Formula  Space group  Case  Theory  Remark  Result  experimental value
monoclinic ThTi2O6  C2/c  uniaxial [010] strain of +0.5%  DFT-PBEsol  -  mean atomic volume 12.0 Å³/atom  unstrained ThTi2O6 (C2/c): volume = 12.07 Å³/atom (diffraction)
trigonal GeSc3SbS7  P3m1  -  HSE03  -  theoretical band gap 1.21 eV  -
hexagonal MnTe  P6_3/mmc  at 0.5 GPa  DFT-PBE  doubtful  DOS near EF (about ±0.2 eV) 0.341 states/eV per atom  -
Pb3SnTi2O9  P4/mmm  -  DFT-PBEsol  -  effective mass of electrons 0.68 m0  -
trigonal HfSnS4  P-3m1  at 1 GPa  PBE+D3(BJ)  -  direction-averaged hole mass mh (harmonic mean) 0.627 m0  -
cubic elpasolite Rb2KCrF6  -  -  TASK  -  highest spin moment of any atom 2.873 Bohr magnetons  -
YSc2Ga3N6  C2  +1.5% biaxial strain in the (010) plane  DFT-PBEsol  -  cell length a 5.599 angstrom; cell length b 9.216 angstrom; lattice parameter c 5.572 angstrom; D_calc 5.843 g/cm^3; average nearest-neighbor distance 2.134 angstrom; shortest N–neighbor distance in the first coordination shell 2.057 angstrom  -
B19 MoIr  Pmma  -2% uniaxial strain along [010]  SevenNet-0 (machine-learned potential)  -  mean atomic volume 15.0 Å³/atom  unstrained MoIr (Pmma): volume = 14.64 Å³/atom (diffraction)
rhombohedral ordered LaAg2Al0.5Ga0.5  R-3m  -  DFT (LDA)  -  D_calc 8.114 g/cm^3; average nearest-neighbor distance 2.930 angstrom; cell length a 4.891 angstrom; avg. NN distance at the Al site (14 neighbors) 3.181 angstrom  -
cubic ScPb2BiO6  Fm-3m  -  DFT (r2SCAN)  -  lowest zone-centre optic mode frequency (negative when imaginary) -176.9 cm^-1  -
monoclinic MnFe2Ni3  C2/m  -0.5% biaxial strain parallel to (100)  DFT-PBEsol  -  cell length a 10.54 angstrom; cell length b 3.480 angstrom; lattice parameter c 7.843 angstrom; D_calc 8.821 g/cm^3; average nearest-neighbor distance 2.448 angstrom; shortest Fe–neighbor distance in the first coordination shell 2.421 angstrom  -
hexagonal HfMn6Ga6  P6/mmm  -  DFT-PBEsol  -  net magnetic moment μ 0.59 μ_B/atom  -
trigonal PdAgCuSb  P3m1  -  PET-OMAD-S (machine-learned potential)  -  single-crystal elastic constant C44 37.77 GPa; Poisson's ratio from the Hill-averaged bulk and shear moduli 0.439  -
ScN  Fm-3m  on the lattice of InN  DFT (r2SCAN)  -  theoretical band gap 0.49 eV  unstrained ScN (Fm-3m): band gap = 0.9 eV
rhombohedral CuCrS2  R3m  -  DFT-PBE  -  net magnetic moment μ 0.75 μ_B/atom  -
SnZnSSe  -  2D sheet, +1% in-plane uniaxial strain perpendicular to the shortest lattice vector  DFT-PBEsol  doubtful  electron affinity χ 4.74 eV  -
Pt  Im-3m  -  GFN1-xTB (tight binding)  -  mean atomic volume 17.2 Å³/atom  Pt (Fm-3m): volume = 15.09 Å³/atom (diffraction)
ordered Mo0.5W0.5Te2  -  2D sheet, +0.75% equibiaxial in-plane strain  DFT (LDA)  -  VBM depth below vacuum 5.09 eV  -
SmYO2F2  R3m  -  SevenNet-0 (machine-learned potential)  -  lowest zone-centre optic mode frequency (negative when imaginary) 109.0 cm^-1  -
tetragonal ordered ZnS0.4Se0.4Te0.2  I-4m2  -  DFT (LDA)  -  single-crystal elastic constant C33 96.51 GPa; single-crystal elastic constant C44 42.56 GPa; Poisson's ratio from the Hill-averaged bulk and shear moduli 0.309; longitudinal sound velocity vl (polycrystalline) 4.705 km s⁻¹; polycrystalline transverse sound velocity 2.472 km s⁻¹; Debye temperature from elastic wave velocities 295.8 K  -
Ba2CuS3  P-6  -  SCAN  -  DOS near EF (about ±0.2 eV) 1.024 states/eV per atom  -
MoSSe  -  2D sheet  WC  doubtful  VBM depth below vacuum 6.03 eV  -
BaSnZr2O6  Amm2  -  WC  -  mean atomic volume 14.6 Å³/atom  -
monoclinic Li2MnFeO4  P2  uniaxial [010] strain of +1.5%  PET-OMat-S (machine-learned potential)  -  strain energy per atom 0.828 meV per atom; σ_uniaxial (tensile > 0) 1.867 GPa  -
ordered PbS0.5Se0.5  -  2D sheet, +2% equibiaxial in-plane strain  DFT (LDA)  -  VBM depth below vacuum 4.76 eV  -
trigonal ordered In0.25Ga0.5Al0.25Se  P3m1  -2% biaxial strain parallel to (0001)  PET-MAD-S 1.6+D3(BJ) (machine-learned potential)  -  strain energy per atom 7.369 meV per atom; ⟨σ∥⟩ (tension positive) -2.380 GPa  -
T1-phase NaNbO3  Cmcm  -1.5% biaxial strain in the (001) plane  DFT-PBEsol  -  theoretical band gap 1.77 eV  unstrained NaNbO3 (Pbcm): band gap = 3.4 eV (approximate typical value)
orthorhombic Ga2AlAs3  Imm2  -  DFT-PBEsol  -  bulk elastic modulus 70 GPa  -
CdSiSeTe2  -  2D sheet, +1% in-plane uniaxial strain perpendicular to the shortest lattice vector  DFT-PBE  -  average nearest-neighbor distance 2.776 angstrom; thickness between the outermost atoms 6.860 angstrom; shortest Cd–neighbor distance in the first coordination shell 2.915 angstrom; maximum distance from Cd to its first-shell neighbors 2.928 angstrom; in-plane strain perpendicular to the loading direction -0.774 %  -
NiAs-type CrSb  P63/mmc  started as Pnma  DFT (r2SCAN)  doubtful: it includes the strain energy of another functional's geometry  total-energy difference E − E_P63/mmc -0.43 meV per atom  -
hexagonal CoAg2Cu  P-6m2  +1% biaxial strain parallel to (0001)  DFT (r2SCAN)  -  DOS near EF (about ±0.2 eV) 0.436 states/eV per atom; Fermi velocity averaged over the Fermi surface 6.486 10⁵ m/s; spin polarisation of the electronic states near the Fermi level -37.20 %; highest spin moment of any atom 2.106 Bohr magnetons  -
orthorhombic BaPbSn2O6  Pmm2  at 4 GPa  PBE+D3(BJ)  -  mean atomic volume 14.1 Å³/atom  -